First-principles data

Formula & Space group & Case & Functional & Remark & Result & expt. \\
\hline
Te & C2 & - & rVV10 & - & cell volume per atom 35.5 Å³ per atom & Te (P3121): volume = 34.00 Å³/atom (diffraction) \\
CoPt$_4$Ni$_4$ & I4/mmm & - & MACE-MPA-0 (machine-learned potential) & - & cell volume per atom 13.3 Å³ per atom & - \\
VTaO$_4$ & C2/m & neutral $\mathrm{Ta_{V}}$ defect, 36 atoms/cell & r²SCAN & - & average displacement of first-nearest-neighbor atoms away from the defect site -0.037 Å; greatest distance moved by any host atom 0.117 Å & - \\
Hf$_6$IrSb$_2$ & P31m & $\mathrm{Pb_{Sb}}$ defect, 1 out of 6 & TM & doubtful: it includes the strain energy of another functional's geometry & substitutional energy 1.55 eV & - \\